With DFT-PBEsol, we obtain for a S-on-O substitution (S_O) (next to 2 Ca and 2 Sn) in orthorhombic CaSnO3 (substituted fraction x = 1/24) a computed largest Eg near the Fermi energy of 1.925 eV and a computed gap between the highest occupied and lowest unoccupied levels of 1.925 eV. As measured, undoped CaSnO3 (Pnma) has an optical gap of 4.44 eV (at an unstated temperature).